Calculated properties

monoclinic ordered ZnTe0.75S0.25 (space group Cm), +1% [010] uniaxial strain | CHGNet 0.3.0 (machine-learned potential) | strain-induced change in total energy: 0.268 meV/atom | axial stress under uniaxial loading (tensile positive): 0.329 GPa
trigonal ordered W0.5Mo0.5Se0.5Te1.5 (space group P3m1), biaxially strained by +2.4% in the (0001) plane | PBE0@PBE | calculated E_g^dir: 1.681 eV
Bi4S3Te3 (space group R3m), +1% biaxial strain in the (0001) plane, other dimensions held | PBE0 | calculated electronic band gap: 1.2 eV [lab value: unstrained Bi2Te1.5S1.5 (alloy, R-3m): band gap 0.2 eV (ARPES at 10-80 K)]
MgCd2S2Se (space group P3m1), -2.4% biaxial strain in the (11-20) plane | PBEsol | cell volume per atom: 25 A^3/atom
trigonal ordered CuIn0.5Al0.5O2 (space group P-3m1), keeping the Cu2GaAlO4 lattice | PBE | lowest zone-centre optic mode frequency (negative when imaginary): 25.39 cm-1 | ⟨ε_∞⟩: 5.666
cubic cobalt nickel silicide (CoNiSi) (space group F-43m) | LDA | net magnetic moment μ: 0.3 μB/atom
hexagonal silver carbide (AgC6) (space group P6/mmm) | PBEsol | DOS within ~0.2 eV of E_F: 0.131 states/eV per atom
InAlSb2 (space group R3m) | PET-OMAD-S+D3(BJ) (machine-learned potential) | cell volume per atom: 31 A^3/atom
Al4Sb3As (space group Amm2) | PBE | longest Al bond length in the first coordination shell: 2.709 angstrom
cubic ZnCNi3 (space group Pm-3m) | LDA | cell volume per atom: 10 A^3/atom
trigonal tungsten vanadium selenide (W3VSe8) (space group P3m1) | r2SCAN (remark: doubtful: it includes the strain energy of another functional's geometry) | formation energy per atom: -0.6 eV atom⁻¹
orthorhombic ordered In0.5Ga0.5P (space group Amm2) | PET-OMAD-S+D3(BJ) (machine-learned potential) | cell volume per atom: 22 A^3/atom
anti-Ruddlesden-Popper Sr4P2O (space group I4/mmm), ε_biax = +4.5% in the (001) plane, all other strains zero | PBE+D3 | hole effective mass (harmonic mean over directions): 0.450 m_e | strain-induced change in total energy: 37.54 meV/atom | mean in-plane stress σ_∥ (positive = tensile): 4.500 GPa
tetragonal barium lithium scandium oxide (Ba2LiScO4) (space group P4/mmm) | PBEsol | average electron effective mass: 0.50 m_e
fluorite HfO2 | PBEsol0 | calculated electronic band gap: 6.0 eV [lab value: HfO2 (phase not stated): band gap 5.6 eV (approximate, gate dielectric)]
SiGeS2Se2, sheet | revPBE (remark: doubtful: the gap is so narrow that the bands may be crossed or inverted) | calculated E_g^dir: 0.358 eV